DFT results

1. Sr3Pd7Ag2 in C2/m, substitutional Ni on the Ag site, on 1 of 6 sublattice sites: DFT (r2SCAN) unit cell dimension a 9.591 Å, unit-cell parameter b 5.529 Å, c 9.474 Å, average nearest-neighbor distance at the 6-coordinate dopant site 2.647 Å, ΔV/V (per-atom volumes) -0.914 %
2. rhombohedral BaTiO3 in R3m, Cu substituting for Ti, 1 in 9: DFT (r2SCAN) unit cell dimension a 5.669 Å, c 6.966 Å, average nearest-neighbor distance at the 6-coordinate dopant site 2.055 Å, ΔV/V (per-atom volumes) -0.781 %
3. SrCaAgBi in F-43m: DFT (r2SCAN) unit cell dimension a 7.842 Å
4. beta-Ge3N4 in P6_3/m, substitutional Sb on the N site (site 2 of 2), on 1 of 16 sublattice sites: DFT (r2SCAN) unit cell dimension a 8.311 Å, c 3.100 Å, average nearest-neighbor distance at the 3-coordinate dopant site 2.398 Å, ΔV/V (per-atom volumes) 7.131 %
5. TiNiGe in P4/nmm, substitutional Nb on the Ti site, on 1 of 8 sublattice sites: DFT (r2SCAN) unit cell dimension a 3.671 Å, c 6.227 Å, average nearest-neighbor distance at the 9-coordinate dopant site 2.701 Å, ΔV/V (per-atom volumes) 0.446 %
6. metacinnabar (HgS), substitutional Mn on the Hg site, on 1 of 16 sublattice sites: DFT (r2SCAN) unit cell dimension a 5.905 Å, average nearest-neighbor distance at the 4-coordinate dopant site 2.418 Å, ΔV/V (per-atom volumes) -1.164 %
7. B1 CdS: r2SCAN+rVV10 unit cell dimension a 5.437 Å, density 5.970 g/cm³, average distance from each atom to its closest neighbor 2.719 Å, average distance between Cd and its 6 nearest neighbours 2.719 Å; vs expt.: a = 5.464 Å (powder); CdS (hexagonal, P63mc): density 4.82 g/cm³ (298 K)
8. RbGdTe4 in P4/nbm: DFT-PBEsol unit cell dimension a 6.753 Å, c 9.097 Å; vs expt.: a = 6.859, c = 9.001 Å (diffraction)
9. Ga8As7Sb in Pm, Fe substituting for Ga (site 3 of 8), 1 in 16: DFT (r2SCAN) unit cell dimension a 9.640 Å, unit-cell parameter b 4.040 Å, c 9.638 Å, average nearest-neighbor distance at the 4-coordinate dopant site 2.436 Å, ΔV/V (per-atom volumes) -0.106 %
10. In2Ga3Sb5 in F222, substitutional Cd on the Ga site (site 2 of 2), on 1 of 9 sublattice sites: DFT (r2SCAN) unit cell dimension a 6.319 Å, unit-cell parameter b 6.318 Å, c 31.69 Å, average nearest-neighbor distance at the 4-coordinate dopant site 2.786 Å, ΔV/V (per-atom volumes) 0.986 %
11. KNa2AsI6 in R3, substitutional Ge on the As site, on 1 of 4 sublattice sites: DFT (r2SCAN) unit cell dimension a 7.965 Å, c 21.80 Å, average nearest-neighbor distance at the 6-coordinate dopant site 2.906 Å, ΔV/V (per-atom volumes) -0.050 %
12. CdGaSbS in R3m, substitutional Ge on the Ga site, on 1 of 7 sublattice sites: DFT (r2SCAN) unit cell dimension a 4.254 Å, c 20.96 Å, average nearest-neighbor distance at the 4-coordinate dopant site 2.591 Å, ΔV/V (per-atom volumes) 0.885 %
13. Ge7C in Pmm2, substitutional Al on the Ge site (site 1 of 5), on 1 of 56 sublattice sites: DFT (r2SCAN) unit cell dimension a 3.795 Å, unit-cell parameter b 7.686 Å, c 5.416 Å, average nearest-neighbor distance at the 4-coordinate dopant site 2.461 Å, ΔV/V (per-atom volumes) 0.018 %
14. Li2SrSiO4 in I-42m: DFT (r2SCAN) unit cell dimension a 5.170 Å, c 6.666 Å
15. RuPtNi2Si8 in P-1: DFT (r2SCAN) unit cell dimension a 3.900 Å, unit-cell parameter b 6.789 Å, c 6.819 Å
16. AlB4N5 in Imm2, substitutional P on the N site (next to 3 B), on 1 of 25 sublattice sites: hybrid DFT (HSE06) unit cell dimension a 2.676 Å, unit-cell parameter b 13.51 Å, c 3.799 Å, average nearest-neighbor distance at the 3-coordinate dopant site 1.823 Å, ΔV/V (per-atom volumes) 3.615 %